r2SCAN+rVV10 predicts that Pb$_2$IF$_3$ (No. 129) (remark: without LO-TO splitting) has a top optical phonon of 335 cm-1. r2SCAN+rVV10 gives TlAuCl$_4$ (No. 2) (remark: without LO-TO splitting) a top optical phonon of 341 cm-1. r2SCAN+rVV10 predicts that LiTlTe (Pnma) (remark: without LO-TO splitting) has a top optical phonon of 301 cm-1. r2SCAN predicts that NbOI$_2$ (No. 5) (remark: without LO-TO splitting) has a top optical phonon of 511 cm-1. In experiments on it, the highest zone-centre phonon is 612 cm⁻¹ (Raman). r2SCAN gives TlBiO$_2$ (No. 15) (remark: without LO-TO splitting) a top optical phonon of 562 cm-1. r2SCAN predicts that SrZr4(AsO4)6 (R-3) (remark: without LO-TO splitting) has a top optical phonon of 1000 cm-1. r2SCAN+rVV10 gives CsPbBiS$_3$ (No. 11) (remark: without LO-TO splitting) a top optical phonon of 255 cm-1. r2SCAN predicts that CsBa2Ta3O10 (P4/mmm) (remark: without LO-TO splitting) has a top optical phonon of 949 cm-1. r2SCAN gives MgIn2SiP4 (I-42m) (remark: without LO-TO splitting) a top optical phonon of 459 cm-1. r2SCAN predicts that Li$_2$(N$_3$)Cl (No. 12) (remark: without LO-TO splitting) has a top optical phonon of 2211 cm-1. r2SCAN+rVV10 gives NbSe$_2$I$_2$ (No. 2) (remark: without LO-TO splitting) a top optical phonon of 340 cm-1. HSE06 predicts that Li$_2$TlSb (No. 225) (remark: without LO-TO splitting) has a top optical phonon of 230 cm-1. r2SCAN+rVV10 gives K$_2$Li(BF$_4$)$_3$ (No. 165) (remark: without LO-TO splitting) a top optical phonon of 1176 cm-1. r2SCAN predicts that ZrTiO4 (Pca21) (remark: without LO-TO splitting) has a top optical phonon of 830 cm-1. Measurements on ZrTiO4 (zirconium titanate, Zr/Ti disordered, Pbcn) find a highest zone-centre phonon of 790 cm⁻¹ (powder, Raman spectroscopy). r2SCAN predicts that BaSr$_2$Ti$_2$O$_7$ (No. 139) (remark: without LO-TO splitting) has a top optical phonon of 639 cm-1. r2SCAN predicts that Ac$_3$CuGeO$_7$ (No. 173) (remark: without LO-TO splitting) has a top optical phonon of 742 cm-1. r2SCAN+rVV10 predicts that Na$_2$MgF$_4$ (No. 55) (remark: without LO-TO splitting) has a top optical phonon of 562 cm-1. r2SCAN predicts that BaB$_2$O$_4$ (No. 167) (remark: without LO-TO splitting) has a top optical phonon of 1531 cm-1. r2SCAN gives NaBrCl$_2$ (No. 166) (remark: without LO-TO splitting) a top optical phonon of 283 cm-1. r2SCAN predicts that Ca2AlVO6 (R-3) (remark: without LO-TO splitting) has a top optical phonon of 842 cm-1. r2SCAN gives LuNbO$_4$ (No. 13) (remark: without LO-TO splitting) a top optical phonon of 807 cm-1. r2SCAN+rVV10 predicts that HgPdS$_2$ (No. 14) (remark: without LO-TO splitting) has a top optical phonon of 363 cm-1. r2SCAN predicts that NiSiS (No. 29) (remark: without LO-TO splitting) has a top optical phonon of 456 cm-1. r2SCAN gives 9R-BaGeO$_3$ (remark: without LO-TO splitting) a top optical phonon of 718 cm-1. r2SCAN gives BaSrTi$_2$O$_6$ (No. 25) (remark: without LO-TO splitting) a top optical phonon of 779 cm-1. r2SCAN+rVV10 predicts that RbTaWO$_6$ (No. 74) (remark: without LO-TO splitting) has a top optical phonon of 973 cm-1. r2SCAN+rVV10 predicts that SmSCl (No. 59) (remark: without LO-TO splitting) has a top optical phonon of 305 cm-1. PBEsol gives orthorhombic CaZrO$_3$ (No. 62) (remark: without LO-TO splitting) a top optical phonon of 760 cm-1. r2SCAN+rVV10 gives Cs$_2$HfF$_6$ (No. 164) (remark: without LO-TO splitting) a top optical phonon of 586 cm-1. r2SCAN+rVV10 gives Na$_5$AuSe$_{12}$ (No. 4) (remark: without LO-TO splitting) a top optical phonon of 266 cm-1. r2SCAN+rVV10 gives PbHgBr4 (C2/m) (remark: without LO-TO splitting) a top optical phonon of 139 cm-1. r2SCAN+rVV10 gives NaZnP (No. 129) (remark: without LO-TO splitting) a top optical phonon of 305 cm-1.